{"formula": "HfTa2Ru2B2", "sg": "Cmmm", "xc": "r²SCAN", "cell volume per atom [Å³ per atom]": 13.2}
{"formula": "FeCoAl5", "sg": "Cm", "xc": "r²SCAN", "cell volume per atom [Å³ per atom]": 14.2}
{"formula": "YPtIn", "sg": "Pnma", "xc": "PBE", "cell volume per atom [Å³ per atom]": 22.2}
{"formula": "SrB₂O₃F₂", "sg": "P2₁", "xc": "HSE06", "cell volume per atom [Å³ per atom]": 10.0}
{"formula": "NaInTe2", "sg": "I4/mcm", "xc": "r²SCANh", "cell volume per atom [Å³ per atom]": 31.7, "experimental value": "volume 31.53 Å³/atom (diffraction)"}
{"formula": "ThFe₂B₂", "sg": "I4/mmm", "xc": "PBE", "cell volume per atom [Å³ per atom]": 13.0}
{"formula": "RbInH₂", "sg": "I4₁/amd", "xc": "r²SCAN", "cell volume per atom [Å³ per atom]": 23.2}
{"formula": "CsSc₂Au₂", "sg": "I4/mmm", "xc": "PBE", "cell volume per atom [Å³ per atom]": 35.1}
{"formula": "NaSrSb", "sg": "Pnma", "xc": "PBE", "cell volume per atom [Å³ per atom]": 32.5}
{"formula": "Ti4H3", "sg": "P42/mmc", "xc": "r²SCAN", "cell volume per atom [Å³ per atom]": 11.1}
{"formula": "UTi₂O₆", "sg": "C2/m", "xc": "r²SCAN+rVV10", "cell volume per atom [Å³ per atom]": 12.4, "experimental value": "volume 12.45 Å³/atom (diffraction)"}
{"formula": "AcPaO₄", "sg": "I4₁/amd", "case": "NSP calculation", "xc": "r²SCAN", "cell volume per atom [Å³ per atom]": 14.8}
{"formula": "CaY₂SnO₆", "sg": "P1", "xc": "PBE", "cell volume per atom [Å³ per atom]": 14.6}
{"formula": "CoCrTe", "sg": "F4̄3m", "xc": "PBEsol", "cell volume per atom [Å³ per atom]": 16.0}
{"formula": "CaCoO₃", "sg": "Pnma", "xc": "r²SCAN", "cell volume per atom [Å³ per atom]": 10.0}
{"formula": "RaBa₂(O₂)₃", "sg": "I4/mmm", "xc": "r²SCAN", "cell volume per atom [Å³ per atom]": 17.1}
{"formula": "Ni₃CoO₄", "sg": "Pm3̄m", "xc": "r²SCAN", "cell volume per atom [Å³ per atom]": 9.2}
{"formula": "Mg₃Ag₄Sn₅", "sg": "P4̄3m", "xc": "PBE", "cell volume per atom [Å³ per atom]": 24.1}
{"formula": "K₂YIO₆", "sg": "Fm3̄m", "xc": "PBE", "cell volume per atom [Å³ per atom]": 14.4}
{"formula": "Pt3VO8", "sg": "P-3m1", "xc": "r²SCAN", "cell volume per atom [Å³ per atom]": 12.1}
{"formula": "LiAgS", "sg": "Cmc2₁", "xc": "r²SCAN", "cell volume per atom [Å³ per atom]": 23.1}
{"formula": "NaAgBr₂", "sg": "R3̄m", "xc": "r²SCAN", "cell volume per atom [Å³ per atom]": 25.3}
{"formula": "KTaS3", "sg": "Cmc21", "xc": "HSEsol", "cell volume per atom [Å³ per atom]": 27.1}
{"formula": "KTcO(PO₄)", "sg": "C2/c", "xc": "r²SCAN", "cell volume per atom [Å³ per atom]": 12.6}
{"formula": "Ti2Fe3Ni", "sg": "P63/mmc", "xc": "r²SCAN", "cell volume per atom [Å³ per atom]": 13.0}
{"formula": "LiNbF6", "sg": "R-3", "xc": "r²SCAN", "cell volume per atom [Å³ per atom]": 13.3}
{"formula": "HgGaI₃Br", "sg": "P1̄", "xc": "optB86b-vdW", "cell volume per atom [Å³ per atom]": 36.5}
{"formula": "BaMgS₂", "sg": "Cmcm", "xc": "r²SCAN+rVV10", "cell volume per atom [Å³ per atom]": 26.0}
{"formula": "BaSbO₃", "sg": "R3̄", "xc": "r²SCANh", "cell volume per atom [Å³ per atom]": 15.1}
{"formula": "NbMnCo₂As₂", "sg": "I4̄2d", "xc": "PBE", "cell volume per atom [Å³ per atom]": 15.1}
{"formula": "SrBeO₂", "sg": "Cmce", "xc": "r²SCAN", "cell volume per atom [Å³ per atom]": 11.4}
{"formula": "ScCoSi₂", "sg": "Pnma", "xc": "PBE", "cell volume per atom [Å³ per atom]": 14.1}